Task: estimate the DFT-PBEsol result for Ti2ZrHfPb4O12 (I4mm).
Answer: mean atomic volume 13 Å^3/atom

Q: What does PBE+D3 give for CdZn3O4 (Cm) (remark: doubtful: it includes the strain energy of another functional's geometry)?
A: The heat of formation is -1.3 eV atom⁻¹.

Q: What does DFT-PBEsol give for Cu2Ni (I4/mmm)?
A: The heat of formation is 0.0 eV atom⁻¹.

Task: estimate the DFT-PBEsol result for a (100) film of BaHCl (about 9 Å thick).
Answer: unit-cell parameter a 4.349 angstrom, length of lattice vector b 7.089 angstrom and thickness between the outermost atoms 6.548 angstrom

Task: estimate the DFT-r2SCAN result for Cd substituting for Au (5-fold site) in ThAu2Al2 (Cmme) (1 in 12).
Answer: substitution energy E_sub 1.7 eV

Q: What does rSCAN give for the (010) surface plane of ordered GaAs0.5P0.5 (Cm) (17.6 Å film)?
A: The calculated Eg^dir is 1.684 eV.
In experiments on GaAs0.5P0.5 (alloy, F-43m), the smallest direct gap is 2.04 eV (polycrystal, 1e+17 carriers per cm³, 300 K, electroreflectance).

Q: What does DFT-PBEsol give for ordered Mg0.5Cd0.5F2 (P4/mmm)?
A: The mean atomic volume is 12 Å^3/atom.

Task: estimate the DFT-PBEsol result for the neutral H interstitial in Rh2Y (Fd-3m) (24-atom cell).
Answer: maximum atomic displacement in the host lattice 0.080 angstrom

Task: estimate the DFT-PBEsol result for the (11-20) surface plane of Ni2LaSi (R-3m) (6.0 Å film).
Answer: density of states N(E) averaged over approximately EF ± 0.2 eV 1.015 states/eV per atom

Q: What does MACE-MPA-0 (machine-learned potential) give for Ag substituting for Zn in Sr2ZnN2 (I4/mmm) (1 in 5)?
A: The substitution energy E_sub is 1.1 eV.

Task: estimate the DFT-PBEsol result for ordered Ta0.5Nb0.5C (R-3m).
Answer: density of states N(E) averaged over approximately EF ± 0.2 eV 0.339 states/eV per atom and ⟨vF⟩ 7.454 10⁵ m/s

Q: What does DFT-r2SCAN give for Al3Zn2 (P-1)?
A: The density of states N(E) averaged over approximately EF ± 0.4 eV is 0.328 states/eV per atom.

Q: What does PET-MAD-S 1.6 (machine-learned potential) give for a neutral P-site vacancy in AlGaNP (Pmm2) (under -0.5% of biaxial strain in the (001) plane ({001} on the underlying tetragonal axes), 32-atom cell, from the pure elements)?
A: The formation energy E_f is 1.8 eV.

Q: What does DFT-PBE give for Al2InAsSb2 (P3m1)?
A: The heat of formation is -0.2 eV atom⁻¹.

Q: What does DFT-PBE give for BiTa (I41md)?
A: The unit-cell parameter a is 3.839 angstrom, the c-axis lattice parameter is 12.59 angstrom, the D_calc is 13.96 g/cc, the ⟨dNN⟩ is 2.880 angstrom and the average nearest-neighbor distance around Ta (CN = 6) is 2.889 angstrom.

Q: What does PBE+D3(BJ) give for a neutral Se antisite on the Pt site (next to 3 S and 3 Se) in Pt2TiS2Se4 (P3m1) (36-atom cell)?
A: The density of states N(E) averaged over approximately EF ± 0.4 eV is 0.329 states/eV per atom.

Q: What does optB86b-vdW give for a neutral Si-site vacancy in ordered MoSi0.5Ge1.5 (Pmc21) (24-atom cell, from the pure elements) (remark: doubtful: it includes the strain energy of another functional's geometry)?
A: The formation energy E_f is 2.7 eV.

Q: What does revPBE give for the (11-20) surface plane of Bi2SnMg (R3m) (4.8 Å film)?
A: The VBM depth below vacuum is 4.4 eV.

Task: estimate the DFT-PBEsol result for B substituting for Si (site 1 of 4) in Sn2Si4C5Ge (Cm) (1 in 12) (remark: doubtful).
Answer: substitution energy E_sub 0.4 eV

Q: What does optB88-vdW give for a sheet of VSe2 (P-3m1) (1 layer)?
A: The calculated E_gap is 0.0 eV.

Q: What does DFT-PBE give for a neutral K self-interstitial in cubic perovskite TaKO3 (40-atom cell)?
A: The maximum atomic displacement in the host lattice is 0.497 angstrom.

Q: What does DFT-PBE give for a P-for-S substitution in ordered MgS0.5Se0.5 (I-4m2) (1 in 8)?
A: The maximum local spin moment is 0.279 μB.

Q: What does DFT (LDA) give for ZnMnPCl (R3m) (remark: not the ground state; doubtful: the k-mesh, or the interpolation on it, may be too coarse)?
A: The magnetization M is 1.2 μ_B/atom.

Q: What does DFT-PBEsol give for InCa2N (Cmcm)?
A: The mean atomic volume is 21 Å^3/atom.
Measurements on InCa2N (Cmcm) find a volume of 22.16 Å³/atom (diffraction).

Task: estimate the RPBE result for Ru3YSi2 (P6/mmm).
Answer: density of states N(E) averaged over approximately EF ± 0.4 eV 0.825 states/eV per atom

Task: estimate the DFT-PBEsol result for a Zn-for-Al substitution (next to 6 Al, 2 Ni and 3 Pt) in Al3NiPt (Cm) (under -0.5% of biaxial strain in the (11-20) plane, 1 in 18).
Answer: substitution energy E_sub 0.9 eV

Q: What does PBE+D3(BJ) give for a neutral Te-site vacancy (next to 3 Sb) in BiSbTe3 (R3m) (35-atom cell, from the pure elements) (remark: doubtful)?
A: The formation energy E_f is 1.6 eV.

Task: estimate the PBE+D3(BJ) result for a two-dimensional crystal of Mo2WSe6 (Cm) (1 layer).
Answer: electron affinity χ 3.6 eV

Q: What does DFT-PBE give for the (110) surface of CoNiSi4 (C2/m) (10.8 Å film) (remark: doubtful: it includes the strain energy of another functional's geometry)?
A: The γ_surf is 1.8 J/m^2.

Task: estimate the HSE06@PBE result for the (010) surface plane of ordered Hf0.5Zr0.5O2 (Pmmn) (5.4 Å film).
Answer: electron affinity χ 1.6 eV

Task: estimate the PBEsol+SOC result for a two-dimensional crystal of MoTaTe3Se (remark: doubtful: it includes the strain energy of another functional's geometry).
Answer: heat of formation -0.4 eV atom⁻¹

Task: estimate the DFT-PBE result for ordered NiGe0.5Si0.5 (P21/m).
Answer: min. internuclear distance 2.284 angstrom